{"formula": "full-Heusler Fe2SiTi", "xc": "GW (G0W0 from r²SCAN)", "theoretical smallest direct gap [eV]": 0.75, "lab value": "Fe2SiTi (full Heusler L2_1, Fm-3m): band gap 0.4 eV (film, 300 K, optical absorption)"}